First-principles data

hybrid DFT (HSE06) predicts that the (10-10) surface of Ru3PtGa4 (space group R-3m) (3.7 Å film) has a theoretical band gap of 0.0 eV.

HISS gives a sheet of SnGeSe3 (space group P21/c) (1 layer) a theoretical band gap of 2.4 eV.

hybrid DFT (HSE06) gives CrRh3As4 (space group Pm, #6) a theoretical band gap of 0.0 eV.

PBEsol+DMFT gives PdPtCo3 (space group R3m, #160) a theoretical band gap of 0.0 eV.

DFT (PBEsol) gives Rh3Li2NaS6 (space group R-3, #148) a theoretical band gap of 0.9 eV.

DFT (PBEsol) predicts that the (001) surface of Cs2MoO2S2 (space group C2/c) (4.4 Å film) has a theoretical band gap of 2.7 eV.

HSE06+D3 gives a sheet of ScI3 (space group R-3) (1 layer) a theoretical band gap of 3.3 eV.

PBEsol+DMFT gives MoTa2O6 (001) (space group P4_2/mnm, #136) (4.3 Å film) a theoretical band gap of 0.0 eV.

hybrid DFT (HSE06) gives NiNaO2 (110) (space group P2_1/c, #14) (11.7 Å film) a theoretical band gap of 1.7 eV.

vdW-DF-cx predicts that RuO2 (space group C2/m) has a theoretical band gap of 0.0 eV. Measurements on RuO2 (rutile, P42/mnm) find a band gap of 0 eV (metallic, no gap).

DFT (r2SCAN) gives the (001) surface of ZnGeO3 (space group Pnma) (10.0 Å film) a theoretical band gap of 2.0 eV.

optPBE-vdW gives the (100) surface of SrCu2As2 (space group P4/nmm) (6.4 Å film) a theoretical band gap of 0.0 eV. In the lab, bulk SrCu2As2 (I4/mmm) shows a band gap of 0 eV (a metal, no gap).

hybrid DFT (HSE06) gives a (110)-cut slab of V5Ti (about 14 Å thick ({211} on the underlying cubic axes), with Cr for the outermost V) a theoretical band gap of 0.0 eV.

DFT (PBEsol) gives AlV3Nb2 (space group P6_3/mmc, #194) a theoretical band gap of 0.0 eV.

HSEsol predicts that a (0001) film of NbAu4 (about 12 Å thick ({111} on the underlying cubic axes)) has a theoretical band gap of 0.0 eV.

DD-r2SCANH gives AsSCl (space group P3m1, #156) a theoretical band gap of 2.1 eV.